First-principles data

With PBE+D3(BJ), we obtain for Sb2Te3 in R-3m, rhombohedral a bulk modulus B of 41 GPa. Experiment gives it a bulk modulus of 30.2 GPa (powder, high-pressure X-ray diffraction).
Calculations on Hf3ZrN2 in Amm2, orthorhombic with PET-OMAD-S (machine-learned potential) yield an E_form of -1.40 eV per atom.
With MACE-MPA-0 (machine-learned potential), we obtain for rocksalt ThN in Fm-3m, cubic a bulk modulus B of 170 GPa. When it is measured, the bulk modulus is 175 GPa (298 K).
With PBE, we obtain for K4ZnP2 in R-3m, rhombohedral (+4.5% shear strain between [0001] and [1-100]) an average electron effective mass of 0.27 m_0.
With PBEsol, we obtain for PtHg2 in P4/mmm, tetragonal (-1.5% uniaxial strain along [110]) a volume per atom of 21.9 A^3/atom. Experimentally, unstrained PtHg2 (P4/mmm) has a volume of 21.33 Å³/atom (diffraction).
Calculations on zinc-blende GaAs in F-43m with r2SCAN yield a volume per atom of 22.9 A^3/atom. Measurements on it find a volume of 22.59 Å³/atom (diffraction).
Calculations on HfZrS4 in P-3m1, trigonal (+4.5% biaxial strain in the (0001) plane) with LDA (remark: without LO-TO splitting) yield a highest-frequency Γ mode without LO–TO splitting of 309 1/cm.
With rSCAN, we obtain for Ga3AlO6 in R3 (remark: doubtful: it includes the strain energy of another functional's geometry) an E_form of -2.38 eV per atom.
Calculations on β-InSe in P63/mmc, hexagonal (at 2 GPa) with PBE+D4 (remark: without LO-TO splitting) yield a highest-frequency Γ mode without LO–TO splitting of 238 1/cm. In the lab, InSe (P63/mmc) at ambient pressure shows a highest zone-centre phonon of 227 cm⁻¹ (micro-Raman at room temperature).
Calculations on B8N6PAs in Pmm2, orthorhombic (at 4.5 GPa) with PET-MAD-S 1.6+D3(BJ) (machine-learned potential) yield a volume per atom of 9.8 A^3/atom.
Calculations on Ga2PSb in P-4m2, tetragonal with HSEsol yield a theoretical direct band gap of 0.834 eV.
Calculations on PbZnI4 in P3m1, trigonal (-2.4% biaxial strain in the (0001) plane) with HSE06@PBE yield a theoretical direct band gap of 2.979 eV.
Calculations on BaPdCdCu in F-43m with SevenNet-0 (machine-learned potential) (remark: without LO-TO splitting) yield a highest-frequency Γ mode without LO–TO splitting of 119 1/cm.
With PET-OMat-S (machine-learned potential), we obtain for MgHg3SeTe3 in P4/mmm a volume per atom of 27.5 A^3/atom.
Calculations on CdI2-type HfS2 (+0.5% biaxial strain in the (0001) plane) with HSE06 yield a theoretical E_gap of 1.64 eV. Experiment gives unstrained HfS2 (1T layered, P-3m1) a band gap of 2.0 eV.
Calculations on CdZnSe2 in P3m1, trigonal with PBE+D3 yield a theoretical direct band gap of 0.712 eV. Experiment gives CdZnSe2 (alloy, F-43m) a band gap of 2.1 eV (experimental value quoted from Adachi's 2009 compilation).